In2NAs (P-4m2) by PBEsol => lattice parameter a 3.905 Å, c 5.546 Å, crystallographic density D_x 6.255 g/cm^3, mean nearest-neighbour distance 2.325 Å
2H-ZnS, +0.75% biaxial strain parallel to (0001) by LDA => average volume per atom 18.9 Å^3/atom [lab value: unstrained ZnS (P63mc): volume = 19.81 Å³/atom (diffraction)]
rock-salt CaO by GW (G₀W₀@LDA) => calculated minimum direct band gap 6.542 eV [lab value: smallest direct gap = 6.88 eV (NaCl type, single crystal, 2 K, direct gap at X point)]
GaBP2 (R3m) by PBE => m_e* 0.33 m₀